Simulation summary

r²SCAN gives PbCl2-type ThS2 (Pnma) a lattice parameter along the a axis of 7.288 Å, a lattice parameter b of 4.311 Å and a c-axis length of 8.653 Å. In the lab, it shows a = 7.263, b = 4.267, c = 8.617 Å (diffraction, on the paper's own axes).
RPBE gives beta-MnS (F-43m) a calculated energy gap of 1.4 eV.
r2SCAN+D3 predicts that beta-K2SO4-type thallium selenate (remark: D3 may have made this false) has a lattice parameter along the a axis of 7.947 Å, a lattice parameter b of 5.955 Å and a c-axis length of 10.985 Å. When it is measured, a = 7.939, b = 6.084, c = 10.965 Å (diffraction, on the paper's own axes).
RPBE gives Bi4Si3O12 (I-43d) an E_f of -1.9 eV/atom.
G₀W₀@PBE predicts that antifluorite sodium telluride (using the r2SCAN-rVV10 relaxed structure) has a calculated minimum direct energy gap of 3.64 eV.
revTPSS predicts that Sc5Si3 (P6_3/mcm, no. 193) has a volume of 19 Å³ per atom.
QSGW with the vertex gives carobbiite (potassium fluoride) (at the r2SCAN geometry) a calculated minimum direct energy gap of 11.92 eV. In experiments on it, the band gap is 11.0 eV (rock-salt, approximate).
AM05 gives HfB2O5 (P2_1/c, no. 14) an effective isotropic shear modulus μ of 141 GPa, a tensile modulus (isotropic) of 352 GPa, an isotropic Poisson's ratio of 0.245, a second-order elastic constant C11 of 402 GPa, a second-order elastic constant C12 of 142 GPa and a second-order elastic constant C13 of 106 GPa.